Compound	Space group	Case	Theory	Remark	Result	experiment
VPt8	I4/mmm, no. 139	-	PET-OMat-S (machine-learned potential)	-	elastic stiffness coefficient c44 101.2 GPa; polycrystalline Poisson's ratio ν (Hill average) 0.365; polycrystalline longitudinal sound velocity 4.153 km s⁻¹; S-wave velocity of the polycrystalline material 1.916 km s⁻¹; Θ_D (elastic) 259.1 K	-
CdSiN2	R-3m	-	r2SCAN meta-GGA	doubtful: the cell is unstable against strain in DFT	elastic stiffness coefficient c11 102.2 GPa; elastic stiffness coefficient c12 52.40 GPa; elastic stiffness coefficient c13 72.92 GPa; elastic stiffness coefficient c33 262.3 GPa; elastic stiffness coefficient c44 -25.98 GPa	-
C7H6ClNO2	P-1, no. 2	-	DD-r²SCANH	-	calculated band gap 6.5 eV	-
TlCaF3	Pm-3m, no. 221	-	DFT (PBEsol)	-	median photon energy of the optical transitions 7.691 eV	-
FeCoSe3	Cmc21	-	SevenNet-l3i5 (machine-learned potential)	-	enthalpy of formation -0.3 eV/atom	-
TiCo4Al3	I4/mmm	at 9 GPa	PBEsol+DMFT	-	largest persistent d-electron local moment in the paramagnet 0.221 μ_B; maximum equal-time d-shell moment 1.581 μ_B; quasiparticle mass enhancement 1/Z 1.440	-
MnHg3Se4	P-43m, no. 215	ferromagnetic	r2SCAN meta-GGA	-	magnetic moment 0.6 μ_B/atom	-
Cs2InCl5	P4/mmm, no. 123	-	r2SCAN meta-GGA	-	V/N 36 Å3/atom	-
GeSi5	Fmm2	-	vdW-DF-cx	doubtful: the gap is so narrow that the bands may be crossed or inverted	calculated band gap 0.1 eV	-
InGaS3	P61, no. 169	under uniaxial strain of -4.5% in the [0001] direction	r2SCAN meta-GGA	-	V/N 23 Å3/atom	-
PdGeS	Pca21, no. 29	biaxial ε_∥ = +0.75%, (010) plane	WC	doubtful: the gap is so narrow that the bands may be crossed or inverted	calculated band gap 0.1 eV	-
Re3Co	P63/mmc, no. 194	at the lattice parameters of Mn3Co	rMS-RPBEl	-	calculated band gap 0.0 eV	-
Ge2Bi2Te5	Cm	+0.8% biaxial strain in the (100) plane	evGW0@PBEsol	-	calculated band gap 0.4 eV	-
monoclinic WO3	P21/c	-	HISS	doubtful	directionally averaged hole effective mass (harmonic mean) 1.548 mₑ	-
CaPdAgSn2	C2, no. 5	-	r2SCAN meta-GGA	-	density of electronic states g(E) within roughly 0.4 eV on either side of the Fermi level 0.389 states/eV per atom; energy difference ΔE with respect to the I-4m2 ordered configuration -23.40 meV atom⁻¹	-
In4BN4As	R3m	-	rev-vdW-DF2	-	density of electronic states g(E) within roughly 0.2 eV on either side of the Fermi level 0.191 states/eV per atom	-
VMnFeSn	F-43m	-	MACE-MPA-0 (machine-learned potential)	without LO-TO splitting	ω_max(Γ) 237 1/cm	-
Ag3VSe4	Ima2, no. 46	-	DFT (PBEsol)	-	crystal density 6.227 g/cm3; mean nearest-neighbor separation 2.446 Å; cell length a 7.937 Å; b 8.103 Å; c 11.45 Å	-
C10H12P2O4	P-1, no. 2	-	r²SCAN+D4	-	electron band mass 1.56 mₑ	-
Au9CuNi2	Cmmm, no. 65	-	r2SCAN meta-GGA	-	crystal density 17.07 g/cm3; mean nearest-neighbor separation 2.694 Å; cell length a 4.101 Å; b 12.23 Å; c 7.577 Å; average Ni-site bond length (12 nearest neighbors) 2.726 Å	-
HfZrTi2Se8	-	nanosheet, uniaxial ΔL/L_0 = -0.5% along the in-plane direction orthogonal to a shortest lattice vector	N12-SX	-	calculated lowest direct bandgap 0.560 eV	-
MnPd5P	P4/mmm	-	DFT (PBEsol)	-	magnetic moment 0.6 μ_B/atom	saturation moment per atom = 0.5714 μB (anti-CeCoIn5-type tetragonal, powder, 2 K, isothermal magnetization)
MgSbTe2I	C2/m, no. 12	-	r2SCAN meta-GGA	-	enthalpy of formation -0.7 eV/atom	-
TlRhS2	R3m, no. 160	-	r2SCAN meta-GGA	-	Hill-averaged shear modulus G_H 28.13 GPa; modulus of elasticity (Hill average) 74.69 GPa; elastic stiffness coefficient c11 135.4 GPa; elastic stiffness coefficient c12 54.76 GPa; elastic stiffness coefficient c13 46.87 GPa; elastic stiffness coefficient c33 94.69 GPa	-